First-principles data

Compound & Symmetry & Case & Method & Remark & Result & measured \\
\hline
tetragonal rubidium manganese fluoride Rb2MnF5 & P4/mmm & - & MS0 & - & largest spin moment on one atom 3.653 μB & ordered moment = 3.3 μB (for Mn, give or take 0.1, by neutron diffraction, on a powder) \\
trigonal gallium aluminum phosphide GaAl2P3 & P31m & - & HSEsol & - & computed band gap 2.29 eV & - \\
orthorhombic Fe-Ni-Pd compound Fe3Ni2Pd3 & Cmmm & - & PET-OMat-S (machine-learned potential) & - & transverse speed of sound in a polycrystal 2.733 km/s; elastic Debye temperature 385.2 K & - \\
triclinic IrLa6P2Se3 & P-1 & Cl(Se) center (site 2 of 2), 1 out of 9 & DFT (PBEsol) & - & substitution energy 0.20 eV & - \\
cubic K3TeH & Pm-3m & Bi(Te) center, 1 out of 8 & TASK & - & net spin moment of the cell 0.990 μB & - \\
rhombohedral manganese cobalt aluminum germanide Mn2Co4AlGe & R-3m & Cd(Mn) center, 1 out of 8 & SevenNet-0 (machine-learned potential) & - & substitution energy 1.83 eV & - \\
Na2Li2CaBi2 & R-3m & (11-20) surface, 4.9 Å film & hybrid DFT (HSE06) & - & computed smallest direct gap 0.789 eV & - \\
trigonal scandium indium aluminum nitride ScInAl2N4 & P3m1 & (11-20) slab, 5.0 Å thick film & DFT (PBEsol) & - & ionization energy 4.69 eV & - \\
orthorhombic HgCdSn4Pb2Te8 & Fmmm & - & DFT (PBEsol) & - & energy of mixing from PbSn2HgTe4 and PbSn2CdTe4 in the Pmmm structure -0.511 meV/atom & - \\
rhombohedral scandium sulfide Sc3S2 & R-3c & (0001) slab, 8.8 Å thick film & DFT (r2SCAN) & - & work function 4.10 eV & - \\
RhBi4 & C2/m & neutral N interstitial, 30-atom cell, Rh-rich & optPBE-vdW & doubtful: it includes the strain energy of another functional's geometry & formation energy 2.04 eV & - \\
tetragonal Zr4SeS3 & I4mm & - & DFT (r2SCAN) & - & density of states within about 0.4 eV of the Fermi level 0.585 states/eV per atom & - \\
cubic Ta-Nb-Cr compound Ta11NbCr4 & Pm-3m & - & PET-OMat-S (machine-learned potential) & - & bulk modulus 191 GPa & - \\
trigonal W-Mo-Mn compound W3MoMn8 & P3m1 & neutral W(Mn) center (site 4 of 4), 36 atoms per supercell & BEEF-vdW & - & density of states within about 0.4 eV of the Fermi level 1.263 states/eV per atom & - \\
monoclinic Al4CdSbP3Se & Pm & - & DFT (PBEsol) & - & computed band gap 0.52 eV & - \\
tetragonal barium nickel oxide Ba2NiO4 & I4/mmm & - & OFR2 & - & density of states within about 0.2 eV of the Fermi level 1.051 states/eV per atom & - \\
GeSi4 & I41/amd & (101) surface, 11.5 Å film, hydrogen-capped & LAK & - & electron affinity 3.31 eV & - \\
tetragonal Ti-Ga compound TiGa2 & I4_1/amd & (001) slab, 6.0 Å thick film & OFR2 & doubtful: it includes the strain energy of another functional's geometry & surface energy 1.42 J/m2 & - \\
monoclinic La3NTeSe & P2_1/m & (110) slab, 3.8 Å thick film & PET-OMat-S (machine-learned potential) & - & surface energy 0.59 J/m2 & - \\
rhombohedral mercury zinc telluride Hg3ZnTe4 & R3m & (11-20) slab, 11.3 Å thick film & N12 & - & ionization energy 4.72 eV & - \\
tetragonal Sr4Sb2N & I4/mmm & (100) slab, 7.5 Å thick film & DFT (PBEsol) & - & surface energy 0.69 J/m2 & - \\
In2B2PAs3 & Cm & (010) surface, 7.5 Å film & DFT (LDA) & - & computed band gap 0.30 eV & - \\
orthorhombic Ga3NP2 & Imm2 & (010) slab, 16.4 Å thick film & HSEsol & - & computed band gap 1.07 eV & - \\
monoclinic InHBr & C2/m & (001) slab, 17.9 Å thick film & rev-vdW-DF2 & - & ionization energy 5.24 eV & - \\
Ti5Te4 & I4/m & Li substituting for Ti (7-fold site), 1 in 15 & optPBE-vdW & - & density of states within about 0.4 eV of the Fermi level 0.977 states/eV per atom & - \\
Pd-Al compound PdAl & - & (110)-oriented slab, film thickness ~10 Å & hybrid DFT (HSE06) & - & computed band gap 0.00 eV & - \\
cubic Ti-Nb-In compound Ti2NbIn & Fm-3m & - & hybrid DFT (HSE06) & - & density of states within about 0.4 eV of the Fermi level 0.714 states/eV per atom & - \\
trigonal SnCaTeO6 & P312 & (11-20) slab, 5.3 Å thick film & r2SCAN+D3(BJ)-ATM & - & electron affinity 5.02 eV & - \\
CsAuI4O12 & C2 & neutral I vacancy (site 1 of 2), 36-atom cell, from the pure elements & hybrid DFT (HSE06) & doubtful: it includes the strain energy of another functional's geometry & formation energy 3.29 eV & - \\
trigonal NbZrCGe & P-3m1 & neutral Nb(Ge) center, 32 atoms per supercell & DFT (r2SCAN) & - & density of states within about 0.4 eV of the Fermi level 0.424 states/eV per atom & - \\
hexagonal calcium vanadium germanide CaVGe3 & P6_3/mmc & (11-20) slab, 9.2 Å thick film & DFT (r2SCAN) & - & net magnetic moment 0.25 μB/atom & - \\
inverse Heusler AlCoFe2 & - & (110) slab, 6.0 Å thick film & DFT (PBEsol) & - & net magnetic moment 1.44 μB/atom & - \\